Calculated properties

Within rev-vdW-DF2, PbCdO2 (P4/nmm) is found to have an enthalpy of formation of -1.07 eV/atom. HfSnSSe3 (P3m1) (at 1.5 GPa) was studied in PET-OMat-S+D3(BJ) (machine-learned potential), where its lowest q = 0 optical phonon frequency ν_opt (minus sign if imaginary) equals 30.94 1/cm. Cs2NaGaF6 (Fm-3m) was studied in PET-OMAD-S (machine-learned potential), where its B0 equals 40 GPa. spinel MgCr2S4 (external pressure of 5 GPa) was studied in WC, where its calculated band gap equals 0.65 eV. VTaO4 (Cmc2_1) (external pressure of 10 GPa) was studied in DFT-PBEsol, where its cell volume per atom equals 11.1 Å³/atom. Within WC, MnFePtNi (Pmmm) is found to have a magnetization M of 1.76 μB/atom. Ti3Co3Ge2Si (P-6) (under biaxial strain of +1.5% in the (10-10) plane) was studied in MACE-MPA-0 (machine-learned potential), where its strain energy equals 4.622 meV per atom and its mean in-plane stress σ∥ (positive = tensile) equals 3.564 GPa. In the lab, unstrained NiSb2 (Pnnm) shows a volume of 20.95 Å³/atom (diffraction). marcasite-type NiSb2 (under biaxial strain of +0.8% in the (010) plane) was studied in DFT-r2SCAN, where its cell volume per atom equals 21.4 Å³/atom. Within HSE06@PBE, a sheet of SnCdSe2 (+3% uniaxial strain along a shortest lattice vector, other dimensions held) is found to have a calculated smallest valence-to-conduction band gap at the same k-point of 2.129 eV. Within rev-vdW-DF2, Sn2OH2 (C2/m) is found to have a mh* (harmonic average over directions) of 0.304 m_0. Within DFT-PBEsol, In4NSb3 (P-4m2) is found to have an elastic stiffness c33 of 66.20 GPa, an elastic stiffness c44 of 21.89 GPa, a Poisson's ratio (Voigt–Reuss–Hill average) of 0.365, a HV (empirical estimate) of 2.400 GPa, a polycrystalline longitudinal sound velocity of 3.509 km/s and a shear sound speed (polycrystalline) of 1.618 km/s. Within HSE03, a two-dimensional crystal of WTe2 is found to have an electron affinity of 3.36 eV. Within DFT-PBEsol, Al3PAs2 (P3m1) is found to have a lowest q = 0 optical phonon frequency ν_opt (minus sign if imaginary) of 65.40 1/cm, a mean clamped-ion dielectric constant of 9.108, a long-wavelength refractive index n∞ averaged over polarisation directions of 3.018 and an optical birefringence (extraordinary minus ordinary) of -0.002. HCoSe2 (Cmcm) was studied in HSEsol, where its calculated band gap equals 0.00 eV. In the lab, Ti (P63/mmc) shows a Young's modulus of 106 GPa (tensile), a Poisson's ratio of 0.35 (298 K), a longitudinal speed of sound of 6.05 km/s (iodide titanium crystal bar) and a transverse speed of sound of 3.125 km/s (polycrystal, 295 K). In the lab, Ti (phase not stated) shows a shear modulus of 44 GPa (298 K, from measured Young's modulus and Poisson's ratio, impulse excitation). Within MEAM (force field), fcc Ti is found to have a Hill-averaged shear modulus GH of 46.58 GPa, a Young's modulus E in the Hill approximation of 122.3 GPa, a ΔE vs. HCP of 48.24 meV per atom, a Poisson's ratio (Voigt–Reuss–Hill average) of 0.312, a polycrystalline longitudinal sound velocity of 6.158 km/s and a shear sound speed (polycrystalline) of 3.216 km/s. In3GaTe2Se2 (P3m1) (-2% uniaxial strain along [1-100]) was studied in r²SCAN+D3(BJ), where its mh* (harmonic average over directions) equals 0.239 m_0, its strain energy equals 2.439 meV per atom and its σ (uniaxial, tension positive) equals -1.224 GPa. Within DFT-r2SCAN, theta-TaN (P-6m2) (remark: without LO-TO splitting) is found to have a highest phonon wavenumber at q = 0 (without LO–TO splitting) of 548 1/cm. Measurements on unstrained Tc (P63/mmc) find a volume of 14.30 Å³/atom (diffraction). Within PET-OMAD-S (machine-learned potential), hcp Tc (P6_3/mmc) (uniaxial strain ε = -1.2% along [1-100]) is found to have a cell volume per atom of 13.9 Å³/atom. Within DFT-PBE, Cd3Ag2 (P4/mmm) is found to have an electronic DOS in a window of about ±0.2 eV centered on the Fermi energy of 0.242 states/eV per atom. Within SevenNet-l3i5 (machine-learned potential), a two-dimensional crystal of In2Se3 is found to have an enthalpy of formation of -0.49 eV/atom. Within DFT-PBE, CrFeCN (P3m1) is found to have an a-axis length of 3.314 Å, a lattice parameter c of 4.060 Å, a calculated density of 5.757 g cm⁻³, an average distance from each atom to its closest neighbor of 1.913 Å, a min. N–1NN distance of 1.913 Å and a longest center-to-vertex distance in the N coordination polyhedron of 2.033 Å. Within MACE-MPA-0 (machine-learned potential), Na4Au3 (Cmmm) (under biaxial strain of +1% in the (001) plane) is found to have a strain energy of 0.604 meV per atom and a mean in-plane stress σ∥ (positive = tensile) of 0.443 GPa. In experiments on WP2 (C2/m), the volume is 14.60 Å³/atom (diffraction). Within DFT-PBEsol, alpha-WP2 is found to have a cell volume per atom of 14.4 Å³/atom. GeSn3O8 (Pmmm) was studied in DFT-PBEsol, where its enthalpy of formation equals -1.73 eV/atom.